Calculated properties

Calculations on Pd2B [Pnnm] (uniaxial strain ε = -0.8% along [010]) with r2SCAN yield an average volume per atom of 13 A^3/atom. Experimentally, unstrained Pd2B (Pnnm) has a volume of 12.47 Å³/atom (diffraction).